Computed values

crystal & symmetry & system & functional & average volume per atom [Å^3/atom] & observed \\
\hline
rhombohedral HfSiC$_2$ & R3m, #160 & - & DFT-r2SCAN & 13 & - \\
orthorhombic InZnCuSb$_2$ & Pmmm, #47 & at 1.5 GPa & DFT-PBE & 23 & - \\
hexagonal Gd$_2$O$_3$ & P$\bar{3}$m1, #164 & -2% uniaxial strain along [11-20] & rigid-ion Morse (force field) & 15 & unstrained Gd2O3 (Ia-3): volume 15.80 Å³/atom (293 K, diffraction) \\
Pr2Ni12As7 & P-6 & - & DFT-PBE & 14 & - \\